DFT results

Compound & Symmetry & Theory & Calculated smallest direct band-gap energy E_g,dir [eV] & experiment \\
\hline
K2ZnTe2 & P-4m2, tetragonal & HSE06 hybrid DFT & 1.48 & K2ZnTe2 (Ibam): band gap = 3.0 eV (powder, optical) \\